r²SCAN predicts that GdBi₁₅O₁₆(SO₃)₈ (P1) (remark: the magnetic order is undecided) has a largest site-resolved magnetic moment of 6.89 μB, a saturation magnetisation μ_0M_s of 0.09 T and an energetic preference for ferromagnetism over the lowest-lying alternative ordering of 0.0 meV per magnetic atom. r2SCAN+rVV10 predicts that LiGdHg₁₄Be₄Se₂₀ (P1) (remark: the magnetic order is undecided) has a largest site-resolved magnetic moment of 6.99 μB, a saturation magnetisation μ_0M_s of 0.08 T and an energetic preference for ferromagnetism over the lowest-lying alternative ordering of -2 meV per magnetic atom. r²SCAN gives K₂MgSn (P6₃/m) (remark: the magnetic order is undecided) a largest site-resolved magnetic moment of 0.01 μB, a saturation magnetisation μ_0M_s of 0.01 T and an absolute spin polarisation at the Fermi level of 11 %. r²SCAN gives CsPd₁₅S₂ (P-3) (remark: the magnetic order is undecided) a largest site-resolved magnetic moment of 0.37 μB, a saturation magnetisation μ_0M_s of 0.09 T, an absolute spin polarisation at the Fermi level of 21 % and an energetic preference for ferromagnetism over the lowest-lying alternative ordering of 0.0 meV per magnetic atom. HSE06 predicts that BaFeO₄ (Pnma) has a largest site-resolved magnetic moment of 1.42 μB, a saturation magnetisation μ_0M_s of 0.00 T and an energetic preference for ferromagnetism over the lowest-lying alternative ordering of -4 meV per magnetic atom. r2SCAN+U+rVV10 gives Fe₂Cr₃O₁₂ (C2/c) a largest site-resolved magnetic moment of 3.79 μB, a saturation magnetisation μ_0M_s of 0.00 T and an energetic preference for ferromagnetism over the lowest-lying alternative ordering of -14 meV per magnetic atom. r²SCAN gives La₄Au₃Ge (Pmm2) (remark: the magnetic order is undecided) a largest site-resolved magnetic moment of 0.05 μB, a saturation magnetisation μ_0M_s of 0.01 T, an absolute spin polarisation at the Fermi level of 2 % and an energetic preference for ferromagnetism over the lowest-lying alternative ordering of 1 meV per magnetic atom. r2SCAN+rVV10 predicts that Cr₉Te₁₆ (P-3m1) (remark: the magnetic order is undecided) has a largest site-resolved magnetic moment of 3.20 μB, a saturation magnetisation μ_0M_s of 0.00 T, an absolute spin polarisation at the Fermi level of 0.00 % and an energetic preference for ferromagnetism over the lowest-lying alternative ordering of -2 meV per magnetic atom. r²SCAN predicts that Mn3FeRh4PdHg3 (Pmm2) (remark: the magnetic order is undecided) has a largest site-resolved magnetic moment of 3.94 μB, a saturation magnetisation μ_0M_s of 1.05 T, an absolute spin polarisation at the Fermi level of 37 % and an energetic preference for ferromagnetism over the lowest-lying alternative ordering of 1 meV per magnetic atom. r²SCAN predicts that TaFeSn (F-43m) has a largest site-resolved magnetic moment of 1.59 μB, a saturation magnetisation μ_0M_s of 0.22 T, an absolute spin polarisation at the Fermi level of 100 % and an energetic preference for ferromagnetism over the lowest-lying alternative ordering of 18 meV per magnetic atom. r²SCAN predicts that Tl₃HgRu₄O₁₄ (R-3m) (remark: the magnetic order is undecided) has a largest site-resolved magnetic moment of 1.20 μB, a saturation magnetisation μ_0M_s of 0.19 T, an absolute spin polarisation at the Fermi level of 39 % and an energetic preference for ferromagnetism over the lowest-lying alternative ordering of -39 meV per magnetic atom. r²SCAN gives ScCoGe (P-62m) (remark: the magnetic order is undecided) a largest site-resolved magnetic moment of 1.51 μB, a saturation magnetisation μ_0M_s of 0.09 T, an absolute spin polarisation at the Fermi level of 1 % and an energetic preference for ferromagnetism over the lowest-lying alternative ordering of -35 meV per magnetic atom. r²SCAN gives MnNb3O6 (P6322) a largest site-resolved magnetic moment of 4.22 μB, a saturation magnetisation μ_0M_s of 0.45 T, an absolute spin polarisation at the Fermi level of 45 % and an energetic preference for ferromagnetism over the lowest-lying alternative ordering of 4 meV per magnetic atom. r²SCAN gives Ni₄₃Au₁₄Al₂ (P-3) (remark: the magnetic order is undecided) a largest site-resolved magnetic moment of 0.87 μB, a saturation magnetisation μ_0M_s of 0.46 T, an absolute spin polarisation at the Fermi level of 62 % and an energetic preference for ferromagnetism over the lowest-lying alternative ordering of 0.0 meV per magnetic atom. GGA-PBEsol gives Zr₂₄IrO₄₇ (P1) a largest site-resolved magnetic moment of 0.26 μB, a saturation magnetisation μ_0M_s of 0.00 T and an energetic preference for ferromagnetism over the lowest-lying alternative ordering of -11 meV per magnetic atom. r²SCAN gives ScVGe (P4/nmm) (remark: the magnetic order is undecided) a largest site-resolved magnetic moment of 0.24 μB, a saturation magnetisation μ_0M_s of 0.14 T, an absolute spin polarisation at the Fermi level of 36 % and an energetic preference for ferromagnetism over the lowest-lying alternative ordering of 2 meV per magnetic atom. HSE06 gives orthorhombic perovskite GdGaO₃ a largest site-resolved magnetic moment of 6.87 μB, a saturation magnetisation μ_0M_s of 0.00 T and an energetic preference for ferromagnetism over the lowest-lying alternative ordering of -1 meV per magnetic atom. In experiments on HfMnP (orthorhombic TiNiSi-type, Pnma), the saturation moment per atom is 0.6667 μB (2 K, magnetometry). r²SCAN gives HfMnP (P-62m) (remark: the magnetic order is undecided) a largest site-resolved magnetic moment of 2.60 μB, a saturation magnetisation μ_0M_s of 0.00 T, an absolute spin polarisation at the Fermi level of 0.00 % and an energetic preference for ferromagnetism over the lowest-lying alternative ordering of -94.6 meV per magnetic atom. GGA-PBEsol predicts that CaMnF₄ (P2₁/c) has a largest site-resolved magnetic moment of 4.05 μB, a saturation magnetisation μ_0M_s of 0.00 T and an energetic preference for ferromagnetism over the lowest-lying alternative ordering of -24 meV per magnetic atom. r²SCAN predicts that NiHg2S (R3m) has a largest site-resolved magnetic moment of 0.87 μB, a saturation magnetisation μ_0M_s of 0.00 T, an absolute spin polarisation at the Fermi level of 0.00 % and an energetic preference for ferromagnetism over the lowest-lying alternative ordering of -25 meV per magnetic atom. r²SCAN gives Ba4Zr4Al14Te (P4/mmm) (remark: the magnetic order is undecided) a largest site-resolved magnetic moment of 0.10 μB, a saturation magnetisation μ_0M_s of 0.01 T and an absolute spin polarisation at the Fermi level of 11 %. r²SCAN gives rutile-type CoO₂ a largest site-resolved magnetic moment of 0.55 μB, a saturation magnetisation μ_0M_s of 0.46 T, an absolute spin polarisation at the Fermi level of 98 % and an energetic preference for ferromagnetism over the lowest-lying alternative ordering of 66 meV per magnetic atom. r²SCAN predicts that CrNb5O6 (P4/mmm) has a largest site-resolved magnetic moment of 2.51 μB, a saturation magnetisation μ_0M_s of 0.00 T, an absolute spin polarisation at the Fermi level of 0.00 % and an energetic preference for ferromagnetism over the lowest-lying alternative ordering of -168 meV per magnetic atom. r²SCAN predicts that VMoTc₂ (Fm-3m) has a largest site-resolved magnetic moment of 0.49 μB, a saturation magnetisation μ_0M_s of 0.08 T, an absolute spin polarisation at the Fermi level of 42 % and an energetic preference for ferromagnetism over the lowest-lying alternative ordering of 5 meV per magnetic atom. r2SCAN+U gives AgFe(CO3)(SeO3) (R3) a largest site-resolved magnetic moment of 4.00 μB, a saturation magnetisation μ_0M_s of 0.00 T and an energetic preference for ferromagnetism over the lowest-lying alternative ordering of -14 meV per magnetic atom. r2SCAN+U gives BaNiP2O7 (P-1) a largest site-resolved magnetic moment of 1.71 μB, a saturation magnetisation μ_0M_s of 0.00 T and an energetic preference for ferromagnetism over the lowest-lying alternative ordering of -2 meV per magnetic atom. r2SCAN+U predicts that V₂SiO₄ (Fd-3m) has a largest site-resolved magnetic moment of 2.14 μB, a saturation magnetisation μ_0M_s of 0.00 T and an energetic preference for ferromagnetism over the lowest-lying alternative ordering of -350 meV per magnetic atom. r²SCAN predicts that Cu₂MnTi₃Se₈ (R-3m) has a largest site-resolved magnetic moment of 4.05 μB, a saturation magnetisation μ_0M_s of 0.20 T, an absolute spin polarisation at the Fermi level of 86 % and an energetic preference for ferromagnetism over the lowest-lying alternative ordering of 67 meV per magnetic atom. r2SCAN+U gives Mg₂CrWO₆ (P1) a largest site-resolved magnetic moment of 2.45 μB, a saturation magnetisation μ_0M_s of 0.00 T and an energetic preference for ferromagnetism over the lowest-lying alternative ordering of -17 meV per magnetic atom. r²SCAN predicts that GdTi₄C₂O₄ (P2/c) (remark: the magnetic order is undecided) has a largest site-resolved magnetic moment of 6.80 μB, a saturation magnetisation μ_0M_s of 0.00 T, an absolute spin polarisation at the Fermi level of 0.00 % and an energetic preference for ferromagnetism over the lowest-lying alternative ordering of -2 meV per magnetic atom. r²SCAN gives Mn₁₀AlSi₉N₂₀ (I-4) a largest site-resolved magnetic moment of 3.77 μB, a saturation magnetisation μ_0M_s of 0.01 T, an absolute spin polarisation at the Fermi level of 12 % and an energetic preference for ferromagnetism over the lowest-lying alternative ordering of -330 meV per magnetic atom. r²SCAN predicts that Y₁₂Si₂₄N₄₃ (Cmm2) (remark: the magnetic order is undecided) has a largest site-resolved magnetic moment of 0.07 μB and a saturation magnetisation μ_0M_s of 0.01 T.